Simulation summary

## tetragonal NaLuO2 (space group I41/amd)
r²SCAN results
formation energy: -3.05 eV per atom

## tetragonal Cs2RbNpO5 (space group P4/mmm)
r²SCAN results
formation energy: -2.36 eV per atom

## hexagonal KCaAs (space group P-6m2)
r²SCAN results
volume: 36.5 Å³ per atom

## ReP2O7 (space group P21)
r²SCAN results
largest atomic moment: 1.47 μB
magnetisation: 0.00 T
lead of parallel spins over the best other order: -14 meV per magnetic atom

## Sr2IrNbO6 (space group R32)
r²SCAN results
volume: 12.7 Å³ per atom

## hexagonal ScI3 (space group P63/mmc)
HSE06+D3 results
calculated least direct gap: 2.05 eV
density: 4.27 g/cm³
energy above competing phases: 159 meV/atom
lab value: ScI3 (R-3): density = 4.65 g/cm³

## tetragonal Ca2Eu2Sb2O (space group I4/mmm)
r2SCAN+rVV10 results
formation energy: -1.90 eV per atom

## tetragonal MgZrSi (space group P4/nmm)
r²SCAN results
volume: 18.5 Å³ per atom

## rhombohedral Mn3MoO6 (space group R3)
r²SCAN results
largest atomic moment: 3.99 μB
magnetisation: 0.00 T
lead of parallel spins over the best other order: -64.4 meV per magnetic atom

## BaAlF5 (space group P21)
r²SCAN results
formation energy: -4.06 eV per atom

## orthorhombic Rb2As3 (space group Fmmm)
DD-r2SCANH with spin-orbit coupling results
excess of the least direct gap over the band gap by DD-r2SCANH: 0.00 eV

## cubic CsRbPa2S6 (space group Fm-3m)
r2SCAN+rVV10 results
density: 5.00 g/cm³
energy above competing phases: 1 meV/atom
cohesive energy: 5.20 eV/atom

## orthorhombic SrLaTcN4 (space group Pnma)
r2SCAN+rVV10 results
magnetic moment: 0.00 μB per atom

## trigonal Rb2CeI6 (space group P-3m1)
HSE results
calculated band gap: 1.65 eV

## cotunnite PbF2
r²SCAN results
volume: 17.6 Å³ per atom
lab value: volume = 15.91 Å³/atom (diffraction)

## Li2MnS2 (space group P-3m1)
r²SCAN results
largest atomic moment: 4.44 μB
magnetisation: 0.00 T
lead of parallel spins over the best other order: -6 meV per magnetic atom

## monoclinic RuP3 (space group C2/c)
HSE results
volume: 15.0 Å³ per atom

## tetragonal HfTa2Rh4Al (space group P4/mmm)
GGA-PBE results
formation energy: -0.74 eV per atom

## tetragonal Dy2InGe2 (space group P4/mbm)
GGA-PBE results
remark: 4f moments left out
magnetic moment: 0.00 μB per atom

## Ra3Ba5Pb4 (space group P-3m1)
r2SCAN+rVV10 results
density: 7.02 g/cm³
energy above competing phases: 45 meV/atom
cohesive energy: 3.04 eV/atom
states at Fermi level: 0.09 per eV per atom

## MgSc2O4 (space group R3m)
GGA-PBE results
formation energy: -3.20 eV per atom

## monoclinic NaNi2AlO6 (space group Cm), non-spin-polarized
r2SCAN+rVV10 results
volume: 9.9 Å³ per atom

## orthorhombic Li4AgCrCl8 (space group Cmmm)
r2SCAN+U results
calculated least direct gap: 1.78 eV

## tetragonal PbHgIn2Se4 (space group I422)
HSEsol results
formation energy: -0.45 eV per atom

## trigonal CsV3Sn3Sb2 (space group P3m1)
r²SCAN results
magnetic moment: 0.00 μB per atom

## orthorhombic KCuTiS3 (space group Cmcm)
GGA-PBE results
calculated band gap: 0.00 eV

## La2Rh2Sn3Ge (space group Amm2)
r²SCAN results
density: 7.97 g/cm³
cohesive energy: 4.91 eV/atom
states at Fermi level: 0.457 per eV per atom

## CaPtO3 (space group Cmcm)
vdW-DF3-opt2 results
volume: 11.4 Å³ per atom
lab value: volume = 11.40 Å³/atom (diffraction)

## cubic K2B6H6 (space group Fm-3m)
r²SCAN results
calculated least direct gap: 5.32 eV

## Mg2NCl (space group R-3m)
r²SCAN results
volume: 16.0 Å³ per atom

## tetragonal RbAuCl3 (space group I4/mmm)
r2SCAN+rVV10 results
formation energy: -1.25 eV per atom

## cubic MnZrF6
r²SCAN results
formation energy: -3.61 eV per atom